{"formula": "ordered Si0.25Ge0.75S", "sg": "Cm", "xc": "PBEsol+D3(BJ)", "remark": "doubtful: it includes the strain energy of another functional's geometry", "energy relative to the composition-weighted average of SiS and GeS in their Cmc21 forms [meV atom⁻¹]": 1.747}
{"formula": "NaAgF2", "sg": "C2/m", "case": "(100) surface, 8.2 Å film", "xc": "r²SCAN", "electron affinity χ [eV]": 3.6}
{"formula": "Pd4Sc2YZn", "sg": "R-3m", "case": "Lu-for-Y substitution (Lu(Y)), 1 in 4", "xc": "r2SCAN+SOC", "average DOS within approximately ±0.4 eV of the Fermi level [states/eV per atom]": 0.586}
{"formula": "La3NOS2(110) surface", "sg": "C2/m", "case": "7.8 Å film", "xc": "HISS+SOC", "theoretical electronic band gap [eV]": 3.1}
{"formula": "Al2Au2Sr(100) surface", "sg": "I4/mmm", "case": "6.5 Å film", "xc": "rev-vdW-DF2", "remark": "doubtful: it includes the strain energy of another functional's geometry", "surface formation energy [J m-2]": 1.1}
{"formula": "ordered CdS0.6Te0.4", "sg": "Cm", "case": "neutral S vacancy (V(S)) (site 2 of 3), 30-atom cell", "xc": "HISS", "theoretical widest band gap in the vicinity of the Fermi level [eV]": 2.028, "theoretical occupied-unoccupied gap [eV]": 2.028, "experiment": "CdS0.6Te0.4 (alloy): optical gap 1.54 eV (film, direct allowed transition, Tauc plot)"}
{"formula": "CaGe2O5", "sg": "P-1", "xc": "HSE06", "unit-cell edge length a [Å]": 5.454, "b-axis lattice constant [Å]": 5.517, "c-axis length [Å]": 6.905, "experiment": "c = 6.862 Å (powder X-ray diffraction, on the paper's own axes)"}
{"formula": "CaGePRh2", "sg": "I4mm", "xc": "r2SCAN+D3(BJ)", "formation energy [eV/atom]": -1.0}
{"formula": "φ-AgIn2", "sg": "I4/mcm", "case": "Al substituting for In, 6.25% Al", "xc": "SG4", "remark": "doubtful: the k-mesh, or the interpolation on it, may be too coarse", "average DOS within approximately ±0.4 eV of the Fermi level [states/eV per atom]": 0.355}
{"formula": "Ag3CoNi4", "sg": "Cmmm", "xc": "PBEsol", "total magnetic moment per atom [μB/atom]": 0.5}
{"formula": "CdS2Te2Zn3(11-20) surface", "sg": "P3m1", "case": "4.1 Å film", "xc": "r²SCAN", "ionisation energy [eV]": 6.0}
{"formula": "InGa4BAs6", "sg": "P-4m2", "case": "Al substituting for In, 1 in 4", "xc": "r²SCAN", "unit-cell edge length a [Å]": 3.924, "c-axis length [Å]": 16.97, "mean dopant–neighbour distance over the 4 closest atoms [Å]": 2.439, "relative change in mean atomic volume [%]": -0.986}
{"formula": "CuNi4Pt5(110) surface", "sg": "P4/mmm", "case": "7.6 Å film", "xc": "PBEsol", "work function [eV]": 5.4}
{"formula": "Pb8S2SeTe5", "sg": "P2/m", "xc": "r²SCAN", "volume per atom [Å^3/atom]": 32}
{"formula": "In3Mg4", "sg": "P63/m", "xc": "r²SCAN", "unit-cell edge length a [Å]": 8.366, "c-axis length [Å]": 5.307, "mass per unit volume [g/cm3]": 4.560, "mean nearest-neighbor separation [Å]": 3.049, "closest atom–atom distance [Å]": 3.040}
{"formula": "CaO3Zr", "case": "(010) thin film, about 10 Å thick (on the ordered crystal's own axes), with Zn for the outermost Ca", "xc": "mBEEF", "theoretical minimum vertical band gap [eV]": 2.938}
{"formula": "Cl6GeTlV", "sg": "P312", "xc": "GAM", "largest local spin magnetic moment μ_spin [Bohr magnetons]": 2.143}
{"formula": "ScHfGe4", "sg": "Amm2", "case": "(010) surface, 5.7 Å film", "xc": "HSE06", "remark": "doubtful: it includes the strain energy of another functional's geometry", "surface formation energy [J m-2]": 1.8}
{"formula": "AgRh5Se8", "sg": "F-43m", "case": "Te substituting for Se (next to 4 Rh), 12.5% Te", "xc": "LDA", "average DOS within approximately ±0.4 eV of the Fermi level [states/eV per atom]": 0.512}
{"formula": "Ba3O9PbTi2", "sg": "P-3m1", "case": "neutral Pb self-interstitial (Pb(i)), 30-atom cell", "xc": "SOGGA", "theoretical widest band gap in the vicinity of the Fermi level [eV]": 1.993, "theoretical occupied-unoccupied gap [eV]": 1.993}
{"formula": "Al3Pt2", "case": "(11-20) thin film, about 8 Å thick", "xc": "HSE06", "theoretical electronic band gap [eV]": 0.0}
{"formula": "I3Np", "sg": "P63/m", "xc": "HSE06", "remark": "not the ground state", "total magnetic moment per atom [μB/atom]": 1.0}
{"formula": "La2NiPd7Pt2", "sg": "C2/m", "xc": "MACE-MPA-0 (machine-learned potential)", "formation energy [eV/atom]": -0.6}
{"formula": "CaIrGaSn", "sg": "Cmc21", "case": "As substituting for Sn, 1 in 8", "xc": "PBEsol", "average DOS within approximately ±0.4 eV of the Fermi level [states/eV per atom]": 0.442}